monoclinic CrCl<sub>3</sub>, at the r2SCAN+U+rVV10 geometry; G0W0 from r2SCAN; calculated smallest valence-to-conduction band separation at the same k-point 4.14 eV [measured: optical gap 3.1 eV (monoclinic layered, optical transmission)]